Crystal, Symmetry, Case, Method, Remark, Calculated band gap [eV], measured
Zr3Ag5(110) surface, P4/mmm, 9.4 Å slab, HISS, -, 0.00, -
Mn2NiAl3, P4/mmm, -, PBEsol, -, 0.00, -
BeZn3SeTe3, Cm, "(010) surface, 4.1 Å film", HISS, -, 4.12, -
Y3PtIn3Sn2(10-10) surface, P-62m, 6.5 Å slab, rev-vdW-DF2, -, 0.00, -
scheelite-type CaMoO4, I41/a, "(001) surface, 8.5 Å film", PBEsol, -, 3.34, "bulk CaMoO4 (tetragonal scheelite, I41/a): band gap = 3.79 eV (powder, UV-vis diffuse reflectance)"
AlIn4P3Sb2, Imm2, -, r2SCAN, -, 0.19, -
ordered LaAs0.5Sb0.5(110) surface, P4/mmm, 9.4 Å slab, PBEsol, -, 0.00, -
FeCo4Ge, C2/m, "(110) surface, 12.6 Å film", HISS, -, 0.00, -
MoGeO2, R-3m, -, HSE06, -, 0.00, -
Pb2SnS2Te(11-20) surface, P-3m1, 6.4 Å slab, HSEsol, -, 0.00, -
Tl2ZrBr6, R-3, "two-dimensional structure, 1-layer slab", HSE06, -, 3.68, -
BaAuO2, C2/m, -, PBEsol, -, 0.00, -
rock salt KCl, Fm-3m, -, PBEsol, -, 5.09, band gap = 8.7 eV
CsAgTeCl6(11-20) surface, P312, 3.5 Å slab, LDA, -, 0.20, -
Sr2NiCuP2, P-6m2, -, r2SCAN, -, 0.00, -
KRhTe2(10-10) surface, P-3m1, 17.7 Å slab, r2SCAN, -, 0.41, -
Ir4Ni, I4/m, "(100) surface, 8.9 Å film", r2SCAN, -, 0.00, -
SrPtPoO6(11-20) surface, P312, 8.1 Å slab, r2SCAN, doubtful: the cell isn't fully relaxed, 0.30, -
YScCr2O8(100) surface, I-4m2, 3.5 Å slab, r2SCAN, -, 0.00, -
NaLiZnSe2(010) surface, C2/m, 8.1 Å slab, HSE12+SOC, -, 3.00, -
HfTeHI, R3m, "two-dimensional structure, 2 layers thick", HSE06+D3(BJ), -, 1.26, -
Pd7GaAs2, I4/mmm, "(100) surface, 3.9 Å film", HSE06, -, 0.00, -
GaAl3PSb3(11-20) surface, R3m, 6.4 Å slab, r2SCAN, -, 0.40, -
Co2Ga2Sn(0001) surface, P-3m1, 14.6 Å slab, r²SCAN+rVV10, -, 0.00, -
Mg3ZrCu4(10-10) surface, R-3m, 6.4 Å slab, LDA, -, 0.00, -
Ti5In, -, "thin film exposing the (010) face, ~12 Å thick, outermost Ti replaced by Nb", HSE12, -, 0.00, -
ordered Rb2Al2.5In0.5, Imm2, -, HSE06, -, 0.35, -
FeAs4(001) surface, C2/m, 18.6 Å slab, HSE06, -, 0.00, -
ScZr2In3(100) surface, Cmmm, 13.2 Å slab, optB88-vdW, -, 0.00, -
ordered W0.4Mo0.6S2, Cm, "two-dimensional structure, 2 layers thick", HSE06+D3(BJ), -, 1.75, "W0.4Mo0.6S2 (alloy, P63/mmc): optical gap = 1.83 eV (film, 5.2 nm, A exciton peak in optical transmission)"
PtTe2, P63mc, -, HISS+SOC, -, 0.00, "PtTe2 (layered 1T, P-3m1): band gap = 0.5 eV (monolayer, scanning tunneling spectroscopy)"
Ca2MgS3, P-3m1, "(11-20) surface, 9.7 Å film", LDA, -, 1.88, -